First-principles data

compound; symmetry; case; method; remark; result; experimental value
cubic Nb4Co4Sn3Pb; P-43m; Bi replacing Sn, substitution level 1/6; DFT (LDA); doubtful; "net spin moment of the cell 0.000 μB; largest spin moment on one atom 0.000 μB"; -
SnBiSbTe4; R3m; sheet, 2 layers; WC; doubtful; electron affinity 4.43 eV; -
rhombohedral calcium nitride bromide; R-3m; (11-20) face, t_film = 5.5 Å; PBE+D3; doubtful: it includes the strain energy of another functional's geometry; surface energy 1.08 J/m2; -
rhombohedral GeCrTe3; R-3; -; LDA+U; -; magnetic moment 0.60 μB/atom; net moment 0.6 μB/atom (roughly, at 2 K, by SQUID magnetometry, on a single crystal)
rhombohedral Zn5S3Se2; R3m; Ga replacing Zn (site 4 of 5), 6.67% Ga doping; HSE06+D3(BJ); -; calculated gap between filled and empty levels 0.000 eV; -
orthorhombic HfTiSi4; F222; (110) face, t_film = 8.5 Å; DFT-PBE; doubtful: it includes the strain energy of another functional's geometry; surface energy 2.11 J/m2; -
rhombohedral GaInN2; R-3m; -; PET-OMat-S+D3(BJ) (machine-learned potential); -; volume 11.1 Å³/atom; -
orthorhombic Pb3GeSn2; Imm2; (010) face, t_film = 13.9 Å; PBE+D3(BJ); doubtful: it includes the strain energy of another functional's geometry; surface energy 0.57 J/m2; -
monoclinic In3TeSeS; Cm; -; PBE+D3(BJ); -; formation energy -0.43 eV/atom; -
hexagonal boron nitride; P-6m2; -; DFT (LDA); -; volume 8.6 Å³/atom; BN (F-43m): volume 5.91 Å³/atom (diffraction)
tetragonal LaAgSb2; P4/nmm; (100) face, t_film = 4.4 Å; DFT-r2SCAN; doubtful: it includes the strain energy of another functional's geometry; surface energy 0.82 J/m2; -
trigonal TiPI; P3m1; two-dimensional crystal, 1L; DFT-PBE; -; calculated smallest direct gap 0.942 eV; -
orthorhombic TiMo; Cmmm; (100) face, t_film = 7.8 Å; DFT-r2SCAN; doubtful: it includes the strain energy of another functional's geometry; surface energy 2.60 J/m2; -
hexagonal NiAg; P-6m2; (11-20) face, t_film = 8.2 Å; DFT-PBE; -; surface energy 0.98 J/m2; -
monoclinic SnSSe; Cm; -; PET-OMat-S+D3(BJ) (machine-learned potential); -; volume 24.4 Å³/atom; -
rhombohedral Cd2Hg2ZnTe5; R3m; -; Stillinger-Weber (force field); -; lowest optical phonon at the zone centre (negative if imaginary) 23.98 cm⁻¹; -
monoclinic TiSnSSe3; Pm; two-dimensional crystal, 1L; PBE+D3(BJ); -; work function 5.65 eV; -
monoclinic Sc3AlN4; P2/c; -; DFT-r2SCAN; -; formation energy -1.94 eV/atom; -
triclinic Sn3Si; P1; -; DFT-PBEsol; -; mean distance from Sn to its 4 nearest neighbours 2.786 Å; -
cubic RhAl3; Pm-3m; (111) face, t_film = 6.7 Å; DFT-PBE; -; density of states within about 0.2 eV of the Fermi level 0.428 states/eV per atom; -
orthorhombic Mg3Zn2O5; Immm; (010) face, t_film = 4.3 Å; DFT-PBE; -; "mean distance to the nearest neighbour 2.125 Å; distance between the film's outermost nuclei 2.256 Å; shortest distance between two atoms 2.109 Å"; -
face-centered cubic titanium; -; (110) face, t_film = 8.6 Å; DFT-PBEsol; -; work function 3.35 eV; Ti (P63/mmc): work function 4.3 eV (typical literature value)
tetragonal Pb3S2Se; I4/mmm; P replacing S, substitution level 1/10; DFT-r2SCAN; -; substitution energy 2.04 eV; -
1T-niobium(IV) sulfide; -; -; DFT-r2SCAN; -; density of states within about 0.4 eV of the Fermi level 0.511 states/eV per atom; -